Simulation summary

LAK run on fluorite-type nickel disilicide finished: density of states within about 0.2 eV of the Fermi energy = 0.271 states/eV per atom, Fermi velocity averaged over the Fermi surface = 6.670 10⁵ m/s
optB86b-vdW run on PbSrTi₂O₆ (Pmm2), fixed BaSrTi₂O₆ cell finished: theoretical VBM–CBM gap = 2.1 eV; vs observed: Pb0.5Sr0.5TiO3 (alloy): optical gap = 3.55 eV (film)
PET-OMat-S (machine-learned potential) run on Hf₂N₂S (P6₃/mmc) (remark: without LO-TO splitting) finished: highest optical phonon frequency at Γ = 615 cm⁻¹
PBEsol0 run on delafossite copper(I) aluminate (R3̄m), +2.4% (0001) biaxial strain finished: theoretical VBM–CBM gap = 4.0 eV
GGA-PBE run on MnO₂ (manganese(IV) oxide) (P4₂nm), under uniaxial strain of -0.5% in the [110] direction finished: direction-averaged hole mass mh (harmonic mean) = 2.120 m0, largest on-site spin moment = 2.212 Bohr magnetons, strain energy per atom = 0.300 meV/atom, tension-positive uniaxial stress = -2.017 GPa; vs observed: unstrained MnO2 (rutile, P42/mnm): ordered moment = 2.34 μB (for Mn, neutron scattering)
GGA-PBE run on SnGe₄Si₇ (Cm) finished: theoretical smallest direct gap = 0.291 eV
SevenNet-0 (machine-learned potential) run on IrCo₃GeSi₃ (R3) finished: bulk elastic modulus = 183 GPa
BLYP run on In₃Al₂NSb₄ (R3m) finished: density of states within about 0.2 eV of the Fermi energy = 0.175 states/eV per atom